| crystal | symmetry | case | functional | remark | calculated band gap E_g [eV] | experimental value |
|---|---|---|---|---|---|---|
| BaNaSe3Y | Cmcm, #63 | fixed BaYAgSe3 cell | evGW0@r2SCAN | - | 2.86 | - |
| KMnOSe | P4/nmm, #129 | - | PBEsol+DMFT | not the ground state | 0.00 | - |
| PtS | P42/mmc | - | DFT-HSE06 | - | 1.66 | optical gap 1.4 eV (at an unstated temperature, by diffuse reflectance) |
| PbH4O2Br2 | C2/m | - | DFT-HSE06 | - | 4.29 | - |
| PtSnTe4 | C2/m, #12 | - | DFT-HSE06 | - | 0.00 | - |
| Hf3Fe2Ni | P4/mmm | - | PBEsol+DMFT | - | 0.00 | - |
| In3Al2P3Sb2 | Imm2 | +0.5% uniaxial strain along [100] | DFT-r2SCAN | - | 0.87 | - |
| AlGaIn2N4 | Amm2, #38 | +1% strain along the [100] axis, no transverse cell relaxation | DFT-PBEsol | - | 0.64 | - |